Calculated properties

Compound; Symmetry; System; Functional; Remark; Result; experiment
PdPb₂; I4/mcm, no. 140; -; r²SCAN; -; DOS within ~0.4 eV of EF 0.454 states/eV per atom; -
rock-salt zinc monoxide (110) surface; Fm3̄m, no. 225; film thickness 6.1 Å; PW91; -; VBM depth below vacuum 5.3 eV; ZnO (P63mc): ionisation energy 8 eV (approximate)
AlGa₅P₆; P31m, no. 157; -; PET-OMat-S (machine-learned potential); -; formation energy per atom -0.5 eV/atom; -
VW2Si6; Immm; (001) surface, 14.3 Å film; GGA-PBEsol; -; surface energy per unit area 3.0 J/m2; -
ordered Hf₀.₅Ti₀.₅Ga₂; I4̄m2, no. 119; V_Ti⁰ defect, supercell size: 24 atoms; GGA-PBEsol; -; DOS within ~0.4 eV of EF 0.370 states/eV per atom; -
silicon(IV) oxide; Pna2₁, no. 33; -; GGA-PBE; -; volume 15 A^3/atom; SiO2 (P3221): volume 12.58 Å³/atom (298 K, diffraction)
ordered W₀.₅Mo₀.₅ (001) surface; Imma, no. 74; film thickness 18.0 Å; LDA; doubtful: it includes the strain energy of another functional's geometry; surface energy per unit area 3.4 J/m2; -
wurtzite gallium monoarsenide; P6₃mc, no. 186; -; LDA; -; theoretical direct band gap 0.458 eV; GaAs (sphalerite, F-43m): band gap 1.42 eV (298 K)
C49 zirconium disilicide; -; V_Si⁰ defect (next to 2 Si and 6 Zr), silicon-rich, 30 atoms/cell; GGA-PBE; doubtful: it includes the strain energy of another functional's geometry; E_form 1.1 eV; -
TaWMo (100) surface; I4mm, no. 107; film thickness 6.4 Å; r2SCAN+rVV10; -; WF 4.4 eV; -
Bi₂Te₂Se; R3̄m, no. 166; nanosheet, 1 ML; LDA; -; cleavage energy Ecl 0.4 J/m2; -
Li₂CuGe; F4̄3m, no. 216; -; GGA-PBE; -; "DOS within ~0.2 eV of EF 0.266 states/eV per atom; ⟨vF⟩ 9.172 10⁵ m/s"; -
Cs3Rb3Cl3IBr2; Cmm2; Te substituting for Br, 1 in 6; LDA; doubtful: it includes the strain energy of another functional's geometry; substitution energy E_sub 3.5 eV; -
ordered Hf₀.₇₅Zr₀.₂₅; Pmm2, no. 25; Nb_Zr defect, 12.5% Nb-doped; GGA-PBEsol; -; "cell length a 3.157 Å; lattice parameter b 5.029 Å; unit-cell edge length c 5.463 Å; average nearest-neighbor distance at the 12-coordinate dopant site 3.098 Å; relative change in volume per atom -0.628 %"; -
rock-salt sodium iodide; -; Li_Na defect, on 1 of 16 sublattice sites; GGA-PBEsol; -; substitution energy E_sub 0.2 eV; -
HfTaNbC3; I4mm; Sn substituting for Nb, 1 in 5; GGA-PBEsol; -; substitution energy E_sub 5.3 eV; -
InAlPAs; R3m; neutral P-on-In antisite, 28-atom cell; HSE06@PBE; -; "theoretical maximum gap around the Fermi energy 0.783 eV; theoretical E_gap (HOMO-LUMO) 0.783 eV"; -
SnSi₅C₆; P3m1, no. 156; N_C defect (site 6 of 6), on 1 of 24 sublattice sites; HSEsol; -; "theoretical maximum gap around the Fermi energy 1.436 eV; theoretical E_gap (HOMO-LUMO) 0.000 eV"; -
Al₂InAs₂Sb; I4̄m2, no. 119; -; GGA-PBE; doubtful: it includes the strain energy of another functional's geometry; enthalpy of mixing ΔH_mix from the I4̄m2 end members In₃As₂Sb and Al₃As₂Sb 18.10 meV per atom; -
TaMo₃CN₃; P3m1, no. 156; -; PET-OMat-S (machine-learned potential); -; formation energy per atom -0.5 eV/atom; -
barium metastannate; I4/mcm, no. 140; -; GGA-PBE; -; volume 15 A^3/atom; BaSnO3 (Pm-3m): volume 13.87 Å³/atom (diffraction)
ordered Hf₀.₅Ti₀.₅N; P4/mmm, no. 123; O_N defect (next to 4 Hf and 2 Ti), on 1 of 16 sublattice sites; GGA-PBE; -; DOS within ~0.4 eV of EF 0.416 states/eV per atom; -
YNi₃Rh₂; P6/mmm, no. 191; -; GGA-PBE; -; "DOS within ~0.4 eV of EF 1.392 states/eV per atom; near-EF spin polarization -23.61 %; maximum atom-resolved spin moment 0.378 μB"; -
Fe₂CoAl (110) surface; P4/mmm, no. 123; film thickness 5.7 Å; GGA-PBEsol; -; "avg. NN distance rNN 2.395 Å; separation of the film's two opposite outermost atomic planes 4.179 Å; minimum interatomic distance 2.353 Å"; -